Simulation summary

When the (11-20) face of VGaC2 (R3m, rhombohedral) (8.2 Å film) is calculated with DFT-PBEsol, the ionization energy is 4.48 eV. We ran optB88-vdW on ZnCdO2 (P4/mmm) (remark: doubtful) and found that its DOS within ~0.4 eV of EF is 0.036 states/eV per atom. When the (001) face of face-centered cubic aluminum (10.1 Å film) is calculated with PET-OMat-S (machine-learned potential), the surface energy γ is 0.90 J/m2. In experiments on Al (Fm-3m), the mean surface energy is 0.98 J/m² (solid-vapor surface). When the (11-20) face of B2NP (R3m, rhombohedral) (8.7 Å film) is calculated with HSE06@PBE, the ionization energy is 5.22 eV. We ran PBEsol+SOC on a nanosheet of tungsten disulphide and found that its electron affinity (EA) is 3.84 eV. When WGeSi (I4mm, tetragonal) is calculated with SevenNet-0 (machine-learned potential), the heat of formation is -0.20 eV atom⁻¹. When PbCoNb (F-43m, cubic) is calculated with DFT-PBEsol, the volume is 17.8 Å^3/atom. When the (11-20) face of L11 CuPt (5.5 Å film) is calculated with DFT (LDA), the calculated Eg is 0.00 eV. When a neutral F interstitial in Li3Cl2Br (P3m1) (36-atom cell, from the pure elements) is calculated with SevenNet-0 (machine-learned potential), the E_form is -2.26 eV. We ran DFT-PBEsol on LiNbO3-type zinc metatitanate (R3c, rhombohedral) and found that its cell length a is 5.074 Å and its c-axis length is 13.71 Å. When it is measured, a = 5.095, c = 13.718 Å (powder X-ray diffraction). When In4Se3S (Pm, monoclinic) is calculated with HSE06+D3(BJ), the calculated Eg is 1.17 eV. When Ge substituting for P (site 1 of 3) in In6P5As (C222) (10% Ge) is calculated with DFT-r2SCAN (remark: doubtful), the total spin magnetic moment of the cell is 0.222 Bohr magnetons and the maximum atom-resolved spin moment is 0.055 Bohr magnetons. We ran SCAN on the (001) face of MnP-type platinum monogermanide (Pnma, orthorhombic) (12.2 Å film) (remark: doubtful: it includes the strain energy of another functional's geometry) and found that its surface energy γ is 1.32 J/m2. We ran DFT-PBE on In2SbAs (P-4m2, tetragonal) and found that its volume is 33.0 Å^3/atom. We ran DFT-PBE on Ge3Sn3P2N6 (P-6, hexagonal) and found that its DOS within ~0.4 eV of EF is 0.181 states/eV per atom. When the (110) face of tetragonal AIS (6.3 Å film) is calculated with DFT-r2SCAN (remark: doubtful: it includes the strain energy of another functional's geometry), the surface energy γ is 0.45 J/m2. We ran DFT-PBE on tellurium on the sulfur site (TeS) (site 2 of 3) in Ti6SeS5 (P-6m2, hexagonal) (5% Te) (remark: doubtful: the average over energy may be far from the value at the Fermi level itself, and can even change the other way) and found that its DOS within ~0.4 eV of EF is 0.689 states/eV per atom. We ran DFT-PBEsol on the (010) surface of InScN2 (Pna21) (7.0 Å film) and found that its electron affinity (EA) is 2.91 eV. We ran LAK on the (100) face of low cristobalite (silicon dioxide) (5.1 Å film) and found that its electron affinity (EA) is 2.66 eV. Experiment gives SiO2 (amorphous) an electron affinity of 0.9 eV (300 K, approximate). We ran PBE+D3(BJ) on a neutral lithium interstitial defect (Li_i) in hafnium ditelluride (P-3m1, trigonal) (under +1.2% of biaxial strain in the (0001) plane, 27-atom cell) and found that its largest displacement of a host atom is 0.038 Å. We ran DFT-PBE on the (110) face of CrTiH (Amm2, orthorhombic) (8.7 Å film) (remark: doubtful) and found that its E_vac − EF is 3.51 eV. When NbTa3O10 (Amm2, orthorhombic) is calculated with WC, the heat of formation is -2.82 eV atom⁻¹. We ran r2SCAN+D3(BJ) on a nanosheet of Mo4SSe7 (Cm, monoclinic) (1 layer) and found that its hole effective mass mh* harmonically averaged over directions is 0.598 m_0. When the (100) face of SnCu2Ag (Pmn21, orthorhombic) (4.4 Å film) is calculated with revPBE (remark: doubtful: it includes the strain energy of another functional's geometry), the surface energy γ is 0.65 J/m2.